Simulation summary

PET-OMat-S+D3(BJ) (machine-learned potential) predicts that delafossite copper(I) aluminate in R-3m, #166 has an orientation-averaged phonon thermal conductivity at 300 K of 56.48 W/m-K, a phonon thermal conductivity perpendicular to the c-axis at 300 K of 51.14 W/m-K, a c-axis lattice thermal conductivity at 300 K of 67.16 W/m-K and a direction-averaged lattice contribution to the thermal conductivity at 300 K with every element isotopically pure of 57.22 W/m-K. Measurements on it find a thermal conductivity of 3.5 W/(m K) (delafossite, 298 K, bulk material) and a thermal conductivity of 3.5 W/(m K) (delafossite, 298 K). PET-OMAD-S (machine-learned potential) predicts that cubic barium difluoride in Fm-3m, #225 has an orientation-averaged phonon thermal conductivity at 300 K of 5.389 W/m-K and a direction-averaged lattice contribution to the thermal conductivity at 300 K with every element isotopically pure of 5.399 W/m-K. Experimentally, BaF2 (Fm-3m) has a thermal conductivity of 12 W/(m K). PET-OMAD-S (machine-learned potential) gives ScAgSe2 in P-3m1 (+0.75% biaxial strain in the (0001) plane) an orientation-averaged phonon thermal conductivity at 300 K of 0.974 W/m-K, a phonon thermal conductivity perpendicular to the c-axis at 300 K of 1.118 W/m-K, a c-axis lattice thermal conductivity at 300 K of 0.686 W/m-K and a direction-averaged lattice contribution to the thermal conductivity at 300 K with every element isotopically pure of 0.976 W/m-K. PET-OMAD-S (machine-learned potential) predicts that CaMg2Sb2 in P-3m1, #164 has an orientation-averaged phonon thermal conductivity at 300 K of 4.449 W/m-K, a phonon thermal conductivity perpendicular to the c-axis at 300 K of 4.428 W/m-K, a c-axis lattice thermal conductivity at 300 K of 4.492 W/m-K and a direction-averaged lattice contribution to the thermal conductivity at 300 K with every element isotopically pure of 4.497 W/m-K. Measurements on CaMg2Sb2 (P-3m1) find a thermal conductivity of 4.55 W/(m K) (polycrystal, 295 K, laser flash). PET-OMAD-S (machine-learned potential) gives Li2O in Fm-3m an orientation-averaged phonon thermal conductivity at 300 K of 18.04 W/m-K and a direction-averaged lattice contribution to the thermal conductivity at 300 K with every element isotopically pure of 18.57 W/m-K. PET-MAD-S 1.6 (machine-learned potential) gives BeZnS2 in R3m (+1% uniaxial strain along [0001]) an orientation-averaged phonon thermal conductivity at 300 K of 27.96 W/m-K, a phonon thermal conductivity perpendicular to the c-axis at 300 K of 30.01 W/m-K, a c-axis lattice thermal conductivity at 300 K of 23.88 W/m-K and a direction-averaged lattice contribution to the thermal conductivity at 300 K with every element isotopically pure of 30.18 W/m-K. PBEsol predicts that c-boron nitride has an orientation-averaged phonon thermal conductivity at 300 K of 883.4 W/m-K and a direction-averaged lattice contribution to the thermal conductivity at 300 K with every element isotopically pure of 1851 W/m-K. In experiments on BN (F-43m), the thermal conductivity is 7.4 W/(cm K) (zincblende). PET-OMAD-S (machine-learned potential) predicts that hexagonal zinc telluride in P63mc, #186 (pressurized to 3 GPa) has an orientation-averaged phonon thermal conductivity at 300 K of 15.91 W/m-K, a phonon thermal conductivity perpendicular to the c-axis at 300 K of 15.22 W/m-K, a c-axis lattice thermal conductivity at 300 K of 17.27 W/m-K and a direction-averaged lattice contribution to the thermal conductivity at 300 K with every element isotopically pure of 16.71 W/m-K. When ZnTe (F-43m) at ambient pressure is measured, the thermal conductivity is 0.18 W/(cm K) (300 K, lattice part). When ZnTe (cubic, F-43m) at ambient pressure is measured, the thermal conductivity is 0.18 W/(cm K) (300 K). PET-OMAD-S (machine-learned potential) gives K2PdC2 in P-3m1, #164 ([0001] axis strained uniaxially by +0.5%) an orientation-averaged phonon thermal conductivity at 300 K of 5.471 W/m-K, a phonon thermal conductivity perpendicular to the c-axis at 300 K of 1.775 W/m-K, a c-axis lattice thermal conductivity at 300 K of 12.86 W/m-K and a direction-averaged lattice contribution to the thermal conductivity at 300 K with every element isotopically pure of 5.648 W/m-K. PET-OMAD-S+D3(BJ) (machine-learned potential) gives marcasite iron disulphide ([001] axis strained uniaxially by -1.5%) an orientation-averaged phonon thermal conductivity at 300 K of 73.58 W/m-K and a direction-averaged lattice contribution to the thermal conductivity at 300 K with every element isotopically pure of 78.76 W/m-K. When unstrained FeS2 (pyrite, Pa-3) is measured, the thermal conductivity is 37.9 W/(m K) (273 K). PET-OMat-S (machine-learned potential) predicts that cubic SrF2 in Fm-3m (-2.4% biaxial strain in the (001) plane) has an orientation-averaged phonon thermal conductivity at 300 K of 8.887 W/m-K, a phonon thermal conductivity perpendicular to the c-axis at 300 K of 8.533 W/m-K, a c-axis lattice thermal conductivity at 300 K of 9.594 W/m-K and a direction-averaged lattice contribution to the thermal conductivity at 300 K with every element isotopically pure of 8.900 W/m-K. In experiments on unstrained SrF2 (Fm-3m), the thermal conductivity is 10.5 W/(m K) (260 K) and the thermal conductivity is 0.1 W/(cm K). In experiments on unstrained SrF2 (cubic, Fm-3m), the thermal conductivity is 8.3 W/(m K) (single crystal, 300 K). PET-OMat-S (machine-learned potential) predicts that half-Heusler ScNiBi in F-43m has an orientation-averaged phonon thermal conductivity at 300 K of 9.569 W/m-K and a direction-averaged lattice contribution to the thermal conductivity at 300 K with every element isotopically pure of 9.675 W/m-K.